First-principles data

compound & space group & case & theory & remark & result & experiment \\
\hline
Al6SiGe & P-6m2 & uniaxially strained by +1.5% along [1-100] & LAK & doubtful: the k-mesh, or the interpolation on it, may be too coarse & density of states within about 0.2 eV of the Fermi level 0.427 states/eV per atom & - \\
NbHfO4 & I4_1/a & - & MACE-MPA-0 (machine-learned potential) & - & volume 11.2 Å³ per atom & - \\
Hf2BaO5 & C2/m & uniaxially strained by +2.25% along [010] & PBE & - & calculated smallest direct gap 3.771 eV & - \\
Al4PAs2Sb & Pm & - & PBE & - & longitudinal speed of sound in a polycrystal 5.746 km/s; transverse speed of sound in a polycrystal 3.294 km/s; elastic Debye temperature 375.9 K & - \\
rock-salt NbC & Fm-3m & +1.6% biaxial strain in the (001) plane, other dimensions held & SevenNet-0 (machine-learned potential) & - & lowest optical phonon at the zone centre (negative if imaginary) 322.6 cm⁻¹ & - \\
InGa2AsBi2 & Cm & - & PET-OMAD-S (machine-learned potential) & - & volume 30.2 Å³ per atom & - \\
NiVSi & F-43m & - & PBEsol & - & net moment 0.29 μB per atom & - \\
Ba2LaAg5S6 & C2/m & - & MACE-MPA-0 (machine-learned potential) & - & volume 24.6 Å³ per atom & volume 23.47 Å³/atom (diffraction) \\
Gd2CuGa3 & P63/mmc & - & PBE+U & - & net moment 2.52 μB per atom & - \\
TiHf2NbC4 & C2/m & +1.6% biaxial strain in the (100) plane & PET-OMat-S (machine-learned potential) & - & volume 11.9 Å³ per atom & - \\
WMo & Pmm2 & - & PBEsol & - & volume 15.5 Å³ per atom & - \\
AlIn3P2N2 & Cm & - & PET-MAD-S 1.6 (machine-learned potential) & - & energy of formation -0.22 eV per atom & - \\